Computed values

CeRhHg2In3 (space group P-4m2) / DFT (PBEsol) / electronic density of states near the Fermi level (within about 0.2 eV) 1.166 states/eV per atom / spin polarization ratio near the Fermi energy 54.93 % / largest atomic spin magnetic moment 0.603 μ_B
Ga2BiBr (space group R3m) / DFT-LDA / calculated minimum direct band gap 0.590 eV
K (space group Im-3m) / rev-vdW-DF2 / atomic volume 74 Å^3/atom [experiment: volume = 72.23 Å³/atom (78 K, diffraction)]
Ba2AsVO6 (space group P4/mmm), constrained to the Ba2SbVO6 lattice / HSE06 hybrid DFT / calculated band gap Eg 0.0 eV